Computed values

r2SCAN meta-GGA gives Lu4Na2Si8PN17 (Cm, monoclinic) a modulus of rigidity of 101 GPa and a Young's modulus (Y) of 255 GPa.

r2SCAN meta-GGA predicts that BeIr (P-6m2, hexagonal) has a modulus of rigidity of 133 GPa and a Young's modulus (Y) of 340 GPa.

r2SCAN meta-GGA gives Mn2Fe2Rh5Hg3 (P4/mmm) a modulus of rigidity of 63 GPa and a Young's modulus (Y) of 165 GPa.

r2SCAN meta-GGA predicts that cotunnite HfO2 has a modulus of rigidity of 104 GPa and a Young's modulus (Y) of 275 GPa. In experiments on HfO2 (P21/c), the shear modulus is 109.2 GPa (powder, sonic resonance at room temperature). In experiments on HfO2 (monoclinic, P21/c), the Young's modulus is 240 GPa (298 K).

r2SCAN+D4 predicts that CdBi2O4 (C2/m, monoclinic) has a modulus of rigidity of 30 GPa and a Young's modulus (Y) of 77 GPa.

r2SCAN meta-GGA predicts that Li6OTe2 (Fm-3m, cubic) has a modulus of rigidity of 17 GPa and a Young's modulus (Y) of 43 GPa.

r2SCAN meta-GGA gives Hf3O (R-3c, rhombohedral) a modulus of rigidity of 85 GPa and a Young's modulus (Y) of 217 GPa.

r2SCAN meta-GGA gives AgScSi (F-43m, cubic) a modulus of rigidity of 42 GPa and a Young's modulus (Y) of 108 GPa.

r2SCAN meta-GGA predicts that VAl2CoO6 (R3, rhombohedral) has a modulus of rigidity of 112 GPa and a Young's modulus (Y) of 288 GPa.

r2SCAN meta-GGA gives orthorhombic antiperovskite Ca3PN a modulus of rigidity of 46 GPa and a Young's modulus (Y) of 113 GPa.

r2SCAN+rVV10 gives RuGaCoCsO6 (C222_1, orthorhombic) a modulus of rigidity of 27 GPa and a Young's modulus (Y) of 71 GPa.

r2SCAN meta-GGA gives Pt2YCa (P4/mmm, tetragonal) a modulus of rigidity of 39 GPa and a Young's modulus (Y) of 101 GPa.

r2SCAN meta-GGA gives InPt8Ti7Si8 (F-43m, cubic) a modulus of rigidity of 57 GPa and a Young's modulus (Y) of 154 GPa.

r2SCAN+rVV10 gives In3SbSe6 (C2/m, monoclinic) a modulus of rigidity of 26 GPa and a Young's modulus (Y) of 66 GPa.

r2SCAN+rVV10 gives ScZrRh2SbTe (P-4m2) a modulus of rigidity of 61 GPa and a Young's modulus (Y) of 160 GPa.

r2SCAN meta-GGA gives SnPt6Ti (R-3m, rhombohedral) a modulus of rigidity of 80 GPa and a Young's modulus (Y) of 215 GPa.

r2SCAN meta-GGA predicts that Ba7Sr6HgO28 (P-1, triclinic) has a modulus of rigidity of 34 GPa and a Young's modulus (Y) of 88 GPa.

r2SCAN meta-GGA gives Al3Zr2C4 (P6_3/mmc, hexagonal) a modulus of rigidity of 163 GPa and a Young's modulus (Y) of 384 GPa. When Al3Zr2C4 (P63mc) is measured, the shear modulus is 152 GPa (ceramic) and the Young's modulus is 362 GPa (ceramic).

r2SCAN+U gives Cu6DyNaO8 (Pm-3, cubic) a modulus of rigidity of 56 GPa and a Young's modulus (Y) of 152 GPa.

r2SCAN+rVV10 predicts that BeZn3Te4 (Pmn2_1, orthorhombic) has a modulus of rigidity of 28 GPa and a Young's modulus (Y) of 72 GPa.

r2SCAN meta-GGA predicts that Au3Ca8Si12 (P2, monoclinic) has a modulus of rigidity of 41 GPa and a Young's modulus (Y) of 103 GPa.

r2SCAN meta-GGA gives Al4Hf2Si2C7 (R-3m, rhombohedral) a modulus of rigidity of 149 GPa and a Young's modulus (Y) of 358 GPa.

r2SCAN+rVV10 predicts that Sn3K2O7 (P-1, triclinic) has a modulus of rigidity of 28 GPa and a Young's modulus (Y) of 75 GPa.

r2SCAN+rVV10 predicts that InBa2AsTe2 (Pnma, orthorhombic) has a modulus of rigidity of 18 GPa and a Young's modulus (Y) of 45 GPa.